formula & symmetry & system & method & remark & result & experimental value \\
\hline
Hf4ZrRh & P4/mmm & -1% uniaxial strain along [001] & DFT-r2SCAN & - & density of states within about 0.2 eV of the Fermi level 0.938 states/eV per atom; energy relative to the unstrained cell 0.679 meV/atom; uniaxial stress, positive in tension -0.742 GPa & - \\
MgPb₄S₅ & R3̄m & under uniaxial strain of -1.5% in the [112̄0] direction, other dimensions fixed & DFT-HSE06 & - & theoretical smallest direct gap 1.034 eV; energy relative to the unstrained cell 1.792 meV/atom; uniaxial stress, positive in tension -1.483 GPa & - \\
NpPSe & P4/nmm & - & PET-OMat-S (machine-learned potential) & without LO-TO splitting & top optical phonon 312 cm-1 & - \\
Ti₄TaCrC₄ & P3m1 & - & DFT-PBEsol & - & volume 11.7 Å³/atom & - \\
AlGaSSe₂ & Cm & Cm ordering, 71% unlike pairs & evGW0@r2SCAN & - & theoretical band gap 3.51 eV & - \\
YZr₈ & P6/mmm & - & r2SCAN+SOC & - & energy of formation 0.01 eV/atom & - \\
ZnTl₃AsSe₄ & P1 & (001) plane strained biaxially by +1% & DFT-HSE06 & - & longest distance from Tl to its first shell of neighbours 2.719 Å; strain normal to the (001) plane -0.642 % & - \\
Pb₃SnHf₂O₉ & P4/mmm & at 1.5 GPa & DFT-PBEsol & doubtful: two programs disagree under PBEsol & hole mass (harmonic mean over directions) 0.484 m_e & - \\
RuZn7 & Fm-3m & +1% uniaxial strain along [001] & DFT-r2SCAN & doubtful & energy relative to the unstrained cell 0.496 meV/atom & - \\
MnPt₄CoNi₃ & Imm2 & (001) plane strained biaxially by +2% & DFT-r2SCAN & - & net moment 1.03 μB/atom & - \\
C₂₈H₁₈N₂O₂ & P2₁/c & at 6 GPa & r2SCAN+D3(BJ) & doubtful: the gap is so narrow that the bands may be crossed or inverted & theoretical smallest direct gap 0.068 eV & C28H18N2O2 (P21/c): optical gap = 1.7 eV (film, UV-vis absorption edge) \\
Sr₄AuCd₃ & Pmm2 & - & r2SCAN+rVV10 & - & density of states within about 0.2 eV of the Fermi level 0.797 states/eV per atom & - \\
AgCd₂AlTe₄ & I4̄2m & - & MACE-MPA-0+D3(BJ) (machine-learned potential) & - & lowest optical phonon at the zone centre (negative if imaginary) 24.25 cm⁻¹ & - \\
NaIF₆ & R3̄m & - & DFT-r2SCAN & - & volume 16.8 Å³/atom & - \\
WAs2 & I4/mcm & - & rev-vdW-DF2 & - & volume 17.2 Å³/atom & - \\
InAl₅As₅Sb & Cm & uniaxially strained by +0.8% along [010] & DFT-r2SCAN & - & energy relative to the unstrained cell 0.504 meV/atom; uniaxial stress, positive in tension 0.819 GPa & - \\
Hg₃PI₃ & Pm & - & DFT-PBEsol & - & energy of formation -0.31 eV/atom & - \\
Zr₆PtAl₂ & P6̄2m & - & MACE-MPA-0 (machine-learned potential) & - & volume 20.8 Å³/atom & - \\
MgCd₅Te₆ & C222 & - & DFT-PBEsol & - & theoretical smallest direct gap 0.922 eV & - \\
Y₂BiTe & P4/mmm & - & DFT-PBEsol & - & volume 29.2 Å³/atom & - \\
Cs₄K₂SbP & P6̄m2 & uniaxially strained by +1% along [0001] & DFT-r2SCAN & doubtful & hole mass (harmonic mean over directions) 1.583 m_e & - \\
C₉H₃Cl₂NO₂S & C2/c & at 3 GPa & r2SCAN+D3(BJ) & - & volume 11.2 Å³/atom & C9H3Cl2NO2S (C2/c) at ambient pressure: volume = 13.11 Å³/atom (120 K, diffraction) \\
Ti3Si5C8 & P3m1 & - & DFT-HSE06 & - & lattice constant a 3.161 Å; lattice constant c 20.82 Å; density 3.504 g/cm³; mean distance to the nearest neighbour 1.908 Å; shortest distance from Si to its first shell of neighbours 1.862 Å; longest distance from Si to its first shell of neighbours 1.921 Å & - \\
Ti₂CrAg & P4/mmm & - & PBEsol+DMFT & - & largest lasting moment of a d shell in the paramagnet 0.242 μB; largest instantaneous moment of a d shell 1.929 μB; mass enhancement of the quasiparticles 1.211 & - \\